DFT results

ordered Cd0.5Zn0.5Se0.5Te0.25S0.25 [No. 156], 1/1 SL / HSE06@PBE / calculated E_g 1.24 eV
NbP [I41md] / PBEsol / calculated E_g 0.00 eV; vs experiment: band gap = 0 eV (a metal, no gap)